Computed values

Within PBEsol, ZnBeS2 in R3m (+1.5% uniaxial strain parallel to [0001]) (remark: without LO-TO splitting) is found to have a highest optical phonon frequency at Γ of 560 cm-1. Within PBE, InCuS2 in R-3m (remark: without LO-TO splitting) is found to have a highest optical phonon frequency at Γ of 407 cm-1. Measurements on InCuS2 (I-42d) find a highest zone-centre phonon of 328 cm⁻¹ (infrared spectroscopy). Within PBEsol, HfMoC2 in P-3m1 (remark: without LO-TO splitting) is found to have a highest optical phonon frequency at Γ of 628 cm-1. Within PBEsol, ordered Ge0.25Si0.75 in P3m1 ((0001) plane strained biaxially by -0.8%) (remark: without LO-TO splitting) is found to have a highest optical phonon frequency at Γ of 499 cm-1. In the lab, Ge0.25Si0.75 (diamond-type random alloy, Fd-3m) shows a highest zone-centre phonon of 502 cm⁻¹ (film, 300 K, Raman scattering). rocksalt YSe was studied in r²SCAN (remark: without LO-TO splitting), where its highest optical phonon frequency at Γ equals 207 cm-1. anti-CdI2-type Ta2C ((0001) plane strained biaxially by -2.4%) was studied in r²SCAN (remark: without LO-TO splitting), where its highest optical phonon frequency at Γ equals 688 cm-1. Within PET-OMAD-S (machine-learned potential), TiW2 in I4/mmm (remark: without LO-TO splitting) is found to have a highest optical phonon frequency at Γ of 249 cm-1. Within PBEsol, AlPtTi2 in P4/mmm (remark: without LO-TO splitting) is found to have a highest optical phonon frequency at Γ of 316 cm-1. delafossite AlCuO2 in R-3m was studied in PBEsol (remark: without LO-TO splitting), where its highest optical phonon frequency at Γ equals 754 cm-1. In the lab, AlCuO2 (R-3m) shows a highest zone-centre phonon of 773 cm⁻¹ (delafossite 3R, powder, 300 K, Raman spectroscopy). TaB in Cmcm was studied in PET-OMAD-S (machine-learned potential) (remark: without LO-TO splitting), where its highest optical phonon frequency at Γ equals 604 cm-1. RuCuTi2 in P4/mmm was studied in PET-OMAD-S (machine-learned potential) (remark: without LO-TO splitting), where its highest optical phonon frequency at Γ equals 315 cm-1. B2 CdAg was studied in PET-OMAD-S (machine-learned potential) (remark: without LO-TO splitting), where its highest optical phonon frequency at Γ equals 138 cm-1.